PBE+D3(BJ) gives Na3As-type sodium antimonide (at 2 GPa) a calculated direct band gap of 0.836 eV. In experiments on Na3Sb (hexagonal, P63/mmc), the band gap is 1.1 eV (n-type photocathode). DFT-LDA predicts that ordered PbHf0.5Ti0.5O3 (Fm-3m, cubic) has an average electron effective mass of 0.75 mₑ. GGA-PBEsol predicts that GeHf3O8 (R3m) (remark: doubtful) has an average nearest-neighbor distance of 1.847 Å and an a-axis length of 6.113 Å. GGA-PBE gives Mg3Y2Sb4 (P-43m) a formation energy from the elements of -0.52 eV/atom. DFT-LDA gives CuSbS2 (P3m1) a DOS near EF (about ±0.2 eV) of 0.607 states/eV per atom and a Fermi velocity averaged over the Fermi surface of 4.032 10⁵ m/s. PET-OMat-S (machine-learned potential) predicts that ordered MnSe0.5Te0.5 (P-4m2, tetragonal) (on the lattice of Cd2SeTe) has a lowest zone-centre optic mode frequency (negative when imaginary) of 62.95 cm-1. GGA-PBE gives Ta3Co5C2 (P4/mbm) a magnetic moment per atom of 0.36 μ_B/atom. LAK gives ordered Mg0.25Zn0.75O (Pmm2, orthorhombic) a cell volume per atom of 12.2 A^3/atom. GGA-PBEsol predicts that lonsdaleite-type tin has a lowest zone-centre optic mode frequency (negative when imaginary) of 26.12 cm-1. GGA-PBE gives CdS (P63mc) an orientationally averaged effective hole mass (harmonic average) of 0.314 mₑ. In the lab, CdS (wurtzite, zincblende) shows a hole mass of 0.8 m_e (300 K). GGA-PBE predicts that ordered NbW0.5Mo0.5 (Pmm2, orthorhombic) (+2% biaxial strain in the (001) plane, other dimensions held) has an average nearest-neighbor distance of 2.794 Å, a minimum first-shell coordination distance d_min of Nb of 2.804 Å and a first-shell Nb bond distance (max.) of 3.319 Å. GGA-PBEsol predicts that LiMgPdSn (F-43m) has an elastic stiffness c44 of 69.85 GPa, a Hill-averaged Poisson ratio of 0.286, a longitudinal wave velocity of the polycrystalline aggregate of 4.658 km/s, a transverse wave speed cT in a polycrystalline solid of 2.549 km/s and a Debye temperature (elastic) of 331.8 K. PET-OMat-S (machine-learned potential) gives CoRu (Pm-3m) (remark: without LO-TO splitting) a highest-frequency Γ mode without LO–TO splitting of 187 cm-1. GGA-PBEsol gives YLiSi (P-62m) (-3.6% biaxial strain in the (0001) plane) an a-axis length of 6.689 Å, a lattice parameter c of 4.304 Å, a volumetric mass density of 3.703 g/cm^3, an average nearest-neighbor distance of 2.734 Å, a minimum first-shell coordination distance d_min of Si of 2.644 Å and a first-shell Si bond distance (max.) of 2.923 Å. In the lab, unstrained YLiSi (P-62m) shows a = 7.023, c = 4.212 Å (X-ray diffraction). GGA-PBE gives AgAl3 (P4/mmm, tetragonal) (-1% biaxial strain in the (001) plane) a strain perpendicular to the (001) plane of 0.492 %. DFT-LDA gives Ba2LaFe3O9 (P-3m1, trigonal) an a-axis length of 5.425 Å, a lattice parameter c of 6.612 Å, a volumetric mass density of 7.144 g/cm^3, an average nearest-neighbor distance of 2.067 Å, a minimum first-shell coordination distance d_min of O of 1.908 Å and a first-shell O bond distance (max.) of 1.925 Å. GGA-PBEsol predicts that zinc-blende Si0.5Ge0.5 (-1.6% biaxial strain in the (001) plane) has a volumetric mass density of 4.018 g/cm^3, an average nearest-neighbor distance of 2.383 Å, a minimum first-shell coordination distance d_min of Ge of 2.383 Å, a first-shell Ge bond distance (max.) of 2.383 Å and a strain perpendicular to the (001) plane of 1.206 %. GGA-PBE gives SrPbTi2O6 (Pmm2, orthorhombic) (-2.25% biaxial strain in the (010) plane, other dimensions held) a calculated direct band gap of 2.043 eV. GGA-PBEsol predicts that VMn2Sn (Fm-3m, cubic) has a formation energy from the elements of -0.06 eV/atom. r2SCAN meta-GGA predicts that LaLuAl2O6 (P-3m1, trigonal) (at 3 GPa) has a cell volume per atom of 12.2 A^3/atom. MACE-MPA-0 (machine-learned potential) gives CdZnGeO4 (Imma, orthorhombic) a compression modulus of 136 GPa. PBE+D3(BJ) gives W2MoReSe8 (P3m1, trigonal) (+2% uniaxial strain along [1-100]) an a-axis length of 3.320 Å, a lattice parameter c of 25.25 Å, a volumetric mass density of 8.930 g/cm^3, an average nearest-neighbor distance of 2.527 Å, a minimum first-shell coordination distance d_min of Se of 2.513 Å and a first-shell Se bond distance (max.) of 2.548 Å. MS2 gives K2GaBO4 (F-43m, cubic) (remark: doubtful) an orientationally averaged effective hole mass (harmonic average) of 2.135 mₑ. PW91 predicts that ZrTiNbN3 (Imm2, orthorhombic) has a DOS near EF (about ±0.2 eV) of 0.407 states/eV per atom. GGA-PBE gives Zn4SnGeSi2N8 (P1) an orientationally averaged effective hole mass (harmonic average) of 0.627 mₑ. DFT-LDA gives FeCoPtNi (Pmmm, orthorhombic) (-1% biaxial strain in the (001) plane) a DOS near EF (about ±0.2 eV) of 0.778 states/eV per atom, a degree of spin polarisation around EF of -27.85 % and a maximum local spin moment of 2.760 μB. PET-OMat-S (machine-learned potential) predicts that Sc3Ga2AlN6 (Cm, monoclinic) has a compression modulus of 129 GPa. MACE-MPA-0 (machine-learned potential) gives barium titanium sulfide (BaTiS3) (Pm-3m, cubic) a cell volume per atom of 22.4 A^3/atom. Measurements on BaTiS3 (P63/mmc) find a volume of 22.92 Å³/atom (diffraction). SevenNet-0 (machine-learned potential) gives In3B2AlSb6 (C222) (remark: doubtful: it relaxed to a cell whose proportions differ from the given one's by over 8%) a cell volume per atom of 28.0 A^3/atom. GGA-PBE gives In5Sb4As (Imm2) a G_VRH of 20.12 GPa and a VRH Young's modulus of 51.40 GPa. PBE+D3(BJ) predicts that ordered Hf0.5Zr0.5F4 (P2, monoclinic) (remark: doubtful) has an orientationally averaged effective hole mass (harmonic average) of 5.106 mₑ. GGA-PBE predicts that SnZrGe2Si2N8 (Pm) (-3% biaxial strain in the (010) plane) has an E_strained − E_unstrained of 22.16 meV/atom and an average in-plane normal stress (+ tensile, − compressive) of -8.770 GPa.